Calculated properties

When Ga8Gd3Pt3 [Immm] is calculated with PBE+U, the largest spin moment on one atom is 6.940 μB. Experiment gives unstrained FeLiO7P2 (P21) an ordered moment of 4.6 μB (for Fe, at 1.5 K). When FeLiO7P2 [P21] (uniaxially strained by -3% along [001]) is calculated with GGA-PBEsol (remark: not the ground state), the largest spin moment on one atom is 3.988 μB. We ran r²SCAN on a sheet of VCrCl6 (+0.5% uniaxial strain in its plane, at right angles to a shortest lattice vector) and found that its largest spin moment on one atom is 2.951 μB. When Br6MoV [P-31m] is calculated with HSE, the largest spin moment on one atom is 2.082 μB. When Nb3O8Ti [C2/m] is calculated with rSCAN (remark: doubtful), the largest spin moment on one atom is 0.545 μB. We ran r²SCAN on Co2Na14O9 [P-3] and found that its largest spin moment on one atom is 2.570 μB. We ran GGA-PBE on Fe7Mo4Ta2 [R-3m] and found that its largest spin moment on one atom is 1.480 μB. We ran GGA-PBE on BMn5Pd15 [P4mm] and found that its largest spin moment on one atom is 4.120 μB.